Simulation summary

HSE06 gives Co2 Ir1 (#187) (remark: not the ground state; doubtful: the run may have ended in a false, metastable or unconverged electronic or spin state) a spin polarisation of the electronic states near the Fermi level of -34.76 % and a maximum spin magnetic moment on a single atom of 2.251 Bohr magnetons. HSE06 gives a (100) slab of Ca2 Zn3 (#71) (4.4 Å film) (remark: doubtful: it includes the strain energy of another functional's geometry) an E_surf of 0.79 J/m2. r2SCAN+rVV10 gives As4 Cd1 Ge1 Sn1 Zn1 (#1) (remark: doubtful: it includes the strain energy of another functional's geometry) a heat of formation of -0.17 eV per atom. LAK predicts that a neutral N interstitial in VNi2Al3 (P4/mmm) (24-atom cell, from the pure elements) (remark: doubtful: it includes the strain energy of another functional's geometry) has an E_f of -1.16 eV. r2SCAN+rVV10 predicts that a (110) slab of Fe2 La2 N1 P2 (#12) (6.9 Å film) (remark: doubtful: it includes the strain energy of another functional's geometry) has an E_surf of 1.59 J/m2. PET-OMat-S (machine-learned potential) predicts that Mg4Hf4Sb3As (Amm2) has an atomic volume of 22.6 Å^3/atom. r2SCAN gives a Cd_Mn center in Al4 Mn3 O12 Y1 (#204) (1 in 6) (remark: not the ground state) an energy of substitution of 4.03 eV. r2SCAN predicts that a film, in (001) orientation, of Si1 Ta1 Zr1 (about 7 Å thick (on the ordered crystal's own axes), with Nb for the outermost Zr) has a density of states N(E) averaged over approximately EF ± 0.2 eV of 0.467 states/eV per atom. HSE06 predicts that a neutral O vacancy (site 1 of 3) in SrSnO3 (P21/m) (30-atom cell, from the pure elements) has an E_f of 2.61 eV. PBEsol gives Ge substituting for Al (next to 4 As) in GaAl3P2As2 (P-4m2) (1 in 12) an energy of substitution of 1.57 eV. PET-OMat-S (machine-learned potential) gives a Co_Ir center in Ga1 Ir1 Mn1 Pt1 (#119) (1 in 8) an energy of substitution of 0.34 eV. r2SCAN+rVV10 gives Ge1 Nb1 Si3 W1 (#99) a density of states N(E) averaged over approximately EF ± 0.4 eV of 0.233 states/eV per atom. HSE06 predicts that a Hf_Ta center in K2 Nb1 O6 Ta1 (#8) (1 in 4) has a computed maximum gap around the Fermi energy of 3.298 eV, a computed energy gap between occupied and unoccupied states of 0.000 eV and a maximum spin magnetic moment on a single atom of 0.070 Bohr magnetons. In the lab, undoped KTa0.5Nb0.5O3 (alloy) shows a band gap of 3.6 eV. r2SCAN-L predicts that Co1 Ru1 Sc2 (#123) (remark: doubtful) has a ⟨vF⟩ of 4.526 10⁵ m/s. PBEsol predicts that the (010) surface of SrCaAuZn (Amm2) (8.6 Å film) has a density of states N(E) averaged over approximately EF ± 0.2 eV of 0.666 states/eV per atom. N12 gives a (100) slab of Ag2 Pt1 Y1 (#139) (6.0 Å film) a density of states N(E) averaged over approximately EF ± 0.2 eV of 0.589 states/eV per atom. HSE06 predicts that a (110) film of PtAuGa2 (about 9 Å thick (on the ordered crystal's own axes), with Al for the outermost Ga) has a density of states N(E) averaged over approximately EF ± 0.2 eV of 0.226 states/eV per atom. r2SCAN gives the (10-10) surface of Mg2Cu3P (P63/mmc) (8.6 Å film) an average nearest-neighbor distance of 2.503 Å, a vertical distance between the film's topmost and bottommost nuclei of 7.269 Å and a shortest interatomic distance of 2.323 Å. DD-r2SCANH gives a S_O center (site 1 of 3) in Cd1 O4 Zn3 (#31) (1 in 16) a computed maximum gap around the Fermi energy of 2.554 eV and a computed energy gap between occupied and unoccupied states of 2.554 eV. In experiments on Cd1 O4 Zn3 (alloy, P63mc), the band gap is 2.46 eV (film, near-band-edge luminescence). r2SCAN predicts that Cd1 Cs1 In1 P2 (#12) has an orientationally averaged effective hole mass (harmonic average) of 0.790 m_0. HSE12s predicts that Al1 Ni1 Pd1 Rh1 (#216) has a computed bandgap energy of 0.00 eV. vdW-DF-cx gives a Sb_Ge center in Ge1 Si2 Sn2 (#12) (1 in 6) (remark: doubtful) a density of states N(E) averaged over approximately EF ± 0.4 eV of 0.292 states/eV per atom. LDA gives InGaPSb (P3m1) a density of states N(E) averaged over approximately EF ± 0.2 eV of 0.166 states/eV per atom and a ⟨vF⟩ of 3.485 10⁵ m/s. HSE06 predicts that Al1 N2 Si1 Ti4 (#187) has a density of states N(E) averaged over approximately EF ± 0.2 eV of 0.355 states/eV per atom.